Hg4SiSe6 (Cc): theory against experiment

Volume
- calculated, r²SCAN+rVV10: 26.29 Å³/atom
- lab: 25.87 Å³/atom (diffraction)